rhombohedral AlNb [R-3m] was studied in DFT (PBE), where its density equals 5.731 g/cm³, its mean distance to the nearest neighbour equals 2.890 Å, its lattice constant a equals 2.924 Å, its lattice constant c equals 14.07 Å and its mean distance from the Nb site to its 12 nearest neighbours equals 2.907 Å.
Within DFT (PBEsol), hexagonal CdGeAs4O2 [P-6m2] is found to have a volume of 17.2 Å³/atom.
anatase TiO2 [I41/amd] (+0.8% biaxial strain in the (100) plane) was studied in mBJ, where its hole mass (harmonic mean over directions) equals 1.971 m_e. Experiment gives unstrained TiO2 (anatase, I41/amd) a hole mass of 0.8 m_e (298 K).
trigonal Al2GaN3 [P-3m1] was studied in PBE+D3(BJ), where its computed smallest direct gap equals 2.416 eV. Measurements on Al2GaN3 (alloy, P63mc) find a band gap of 4.87 eV (film, optical transmittance and reflectance).
monoclinic Cu2AgPt [P2/m] (+2% biaxial strain in the (001) plane, other dimensions held) was studied in EAM (force field), where its energy relative to the unstrained cell equals 9.723 meV/atom and its mean in-plane stress, positive in tension equals 5.540 GPa.
Within DFT (PBEsol), Mg2Zn3O5 [Imm2] (+1% biaxial strain in the (010) plane) is found to have a longest distance from Zn to its first shell of neighbours of 1.993 Å and a strain normal to the (010) plane of -0.891 %.
tetragonal Sn2Ni9Sb [I4/mmm] (+3% uniaxial strain along [100], other dimensions held) was studied in DFT (LDA) (remark: doubtful: the average over energy may be far from the value at the Fermi level itself, and can even change the other way), where its density of states within about 0.4 eV of the Fermi level equals 0.942 states/eV per atom.
Within DFT (r2SCAN), orthorhombic VWHf2O8 [Cmmm] is found to have a formation energy of -3.03 eV/atom.